Simulation summary

Formula	Space group	System	Functional	Remark	Result	expt.
Hf3Rh2PdGaAl2	Cm	Mn substituting for Rh, 1 in 6	r2SCAN meta-GGA	-	average DOS within approximately ±0.4 eV of the Fermi level 0.468 states/eV per atom	-
Ni$_{2}$Si (dinickel silicide)	P$\bar{6}$2m, hexagonal	(10$\bar{1}$0)-oriented surface, d$_{slab}$ = 22.1 Å	r²SCAN+rVV10	doubtful: it includes the strain energy of another functional's geometry	specific surface energy 2.59 J m-2	-
CaSrSi	P31m, trigonal	Zn at the Si position (next to 6 Ca and 3 Sr), substituted fraction x = 1/9	HSEsol	doubtful	computed largest E$_{g}$ near the Fermi energy 0.319 eV; computed energy separation between the highest filled and lowest empty states 0.319 eV	-
TiZn$_{2}$Ag$_{4}$GeSe$_{8}$	C2, monoclinic	-	HSE06 hybrid DFT	-	mean atomic volume 25.2 Å³/atom	-
Ir$_{2}$Hf$_{2}$Ca	I4/mmm, tetragonal	Zr at the Hf position, substituted fraction x = 1/10	DFT (PBEsol)	-	average DOS within approximately ±0.4 eV of the Fermi level 0.597 states/eV per atom	-
Co$_{2}$NbTa$_{3}$Si$_{4}$	C2, monoclinic	-	PET-OMat-S (machine-learned potential)	-	K$_{0}$ 215 GPa	-
Ni$_{3}$Ti$_{2}$Si$_{4}$	P$\bar{3}$m1, trigonal	-	DFT (PBEsol)	-	elastic tensor component C$_{33}$ 241.1 GPa; elastic tensor component C$_{44}$ 63.94 GPa; VRH Poisson's ratio 0.300; speed of sound (longitudinal, polycrystalline) 6.977 km/s; S-wave velocity of the polycrystalline material 3.727 km/s; Debye temperature from elastic wave velocities 515.3 K	-
Rh$_{6}$B$_{2}$Sn$_{3}$Bi$_{2}$	P$\bar{6}$2m, hexagonal	neutral Bi vacancy, 26-atom supercell	r2SCAN meta-GGA	-	average DOS within approximately ±0.4 eV of the Fermi level 0.369 states/eV per atom	-
Ta$_{3}$S$_{4}$	P6$_{3}$/m, hexagonal	Se at the S position (6-fold site), substituted fraction x = 1/16	WC	-	average DOS within approximately ±0.4 eV of the Fermi level 0.400 states/eV per atom	-
Mg$_{3}$V$_{2}$O$_{8}$ (magnesium orthovanadate)	Cmce, orthorhombic	Br at the O position (site 1 of 3), substituted fraction x = 1/16	AM05	-	net spin magnetic moment per cell 1 μB; maximum local spin moment 0.852 μB	-
Mo$_{3}$Nb$_{2}$Ta	Cmm2, orthorhombic	Zr at the Ta position, substituted fraction x = 1/4	r2SCAN meta-GGA	-	average DOS within approximately ±0.4 eV of the Fermi level 0.752 states/eV per atom	-
SnLiBr$_{3}$	Cmc2$_{1}$, orthorhombic	2D form, 2 monolayers	vdW-DF2	-	computed direct gap E$_{g}$,dir 2.712 eV	-
PtVSSe$_{3}$	Cm, monoclinic	2D form, 2 monolayers	DFT-LDA	-	average DOS within approximately ±0.2 eV of the Fermi level 0.452 states/eV per atom; degree of spin polarisation around E$_{F}$ 58.26 %; maximum local spin moment 1.022 μB	-
(110)-oriented Ag$_{8}$Au surface	I4/mmm, tetragonal	d$_{slab}$ = 18.2 Å	HSE06 hybrid DFT	-	computed energy band gap 0.00 eV	-
Ga$_{2}$PtMgSr	C2, monoclinic	Ca at the Sr position, substituted fraction x = 1/5	r2SCAN meta-GGA	-	a-axis lattice constant 6.164 Å; lattice constant b 11.11 Å; c 4.341 Å; mean dopant-site bond length (CN = 16) 3.413 Å; ΔV$_{atom}$/V$_{atom}$ -1.073 %	-
EuRbS$_{2}$	R$\bar{3}$m, rhombohedral	-	PET-OMat-S (machine-learned potential)	-	mean atomic volume 29.5 Å³/atom	volume = 28.12 Å³/atom (293 K, diffraction)